Calculated properties

| formula | space group | case | method | cell volume per atom [Å3/atom] | observed |
|---|---|---|---|---|---|
| AgZn5AlSn | R3m | - | PBE+D3(BJ) | 17.3 | - |
| ZrNbCN | R3m | - | PET-OMAD-S (machine-learned potential) | 11.5 | - |
| InGa3O6 | R-3 | R-3 order with 50% unlike pairs | GFN1-xTB (tight binding) | 11.0 | - |
| CuPd2AuSn2 | P-3m1 | at 5 GPa | PET-OMat-S (machine-learned potential) | 16.9 | - |
| ZnSiO3 ilmenite | - | - | PET-MAD-S 1.6 (machine-learned potential) | 8.9 | ZnSiO3 (C2/c): volume = 11.05 Å³/atom (diffraction) |
| Ti2N2O | Cmc21 | +1.5% uniaxial strain along [100] | PET-OMAD-S (machine-learned potential) | 16.2 | - |
| CaCoNiAs2 | I-4m2 | +1% biaxial strain in the (110) plane | MACE-MPA-0 (machine-learned potential) | 16.8 | - |
| WSTe | P-6m2 | - | optB88-vdW | 22.4 | - |
| ZnHgS2 | P-4m2 | - | PET-MAD-S 1.6+D3(BJ) (machine-learned potential) | 22.3 | - |
| CuPt-ordered Ga2PAs | - | +1% uniaxial strain along [11-20] | GFN1-xTB (tight binding) | 23.3 | - |
| In3NPAs | Cm | - | PET-OMAD-S (machine-learned potential) | 22.4 | - |
| Fe2CoNi | P-6m2 | +2% biaxial strain in the (11-20) plane | MEAM (force field) | 11.7 | - |
| tetrataenite (NiFe) | - | at 6 GPa | MACE-MPA-0 (machine-learned potential) | 11.0 | NiFe (P4/mmm) at ambient pressure: volume = 11.49 Å³/atom (diffraction) |
| defect chalcopyrite CdGa2Te4 | I-4 | -0.75% uniaxial strain along [001] | PBEsol | 31.2 | unstrained CdGa2Te4 (I-4): volume = 31.32 Å³/atom (diffraction) |
| ZnV2O6 | C2/m | +1.6% biaxial strain in the (100) plane | SevenNet-0 (machine-learned potential) | 13.8 | unstrained ZnV2O6 (C2): volume = 11.07 Å³/atom (diffraction) |
| wurtzite ZnS | P63mc | - | PBEsol | 19.2 | volume = 19.81 Å³/atom (diffraction) |
| 1T-TaSe2 | P-3m1 | +1% biaxial strain in the (0001) plane | LDA | 20.6 | unstrained TaSe2 (P63/mmc): volume = 21.58 Å³/atom (diffraction) |
| HfPtSe4 | C2/m | -2.4% biaxial strain in the (100) plane | rev-vdW-DF2 | 22.8 | - |
| palmierite-type Sr3P2O8 | - | +2% uniaxial strain along [11-20] | LAK | 13.1 | unstrained Sr3P2O8 (R-3m): volume = 12.76 Å³/atom (diffraction) |
| cubic Cs2ZrI6 | - | - | PBEsol | 42.7 | - |
| Cs4NaLiSb2Cl12 | I4/mmm | -3% uniaxial strain along [001] | PBEsol | 29.4 | - |
| cubic perovskite PbGeO3 | - | - | PET-OMAD-S (machine-learned potential) | 11.3 | PbGeO3 (R-3): volume = 17.08 Å³/atom (293 K, diffraction) |
| TiAl3O6 | R3 | +0.75% biaxial strain in the (0001) plane | PBEsol | 9.2 | - |
| In2Al5Sb7 | I-4m2 | - | SevenNet-l3i5 (machine-learned potential) | 32.0 | - |
| Zn3HgSTe3 | P3m1 | - | PET-OMat-S (machine-learned potential) | 28.9 | - |
| LiCuTa2O6 | R32 | - | MACE-MPA-0 (machine-learned potential) | 11.2 | - |
| Mn2FeCoNi12 | Pmmm | - | PET-OMat-S (machine-learned potential) | 11.1 | - |
| Zn4S3Se | P3m1 | +1% uniaxial strain along [0001] | Stillinger-Weber (force field) | 20.7 | - |
| Pb2STe | R-3m | - | PET-MAD-S 1.6 (machine-learned potential) | 30.8 | - |
| Ge4Si | C2/m | - | LDA | 21.3 | - |
| NdGeSi | Imma | -1.5% biaxial strain in the (001) plane | PBE | 21.6 | - |
| Nb4CN3 | Pm-3m | - | PBEsol | 10.6 | - |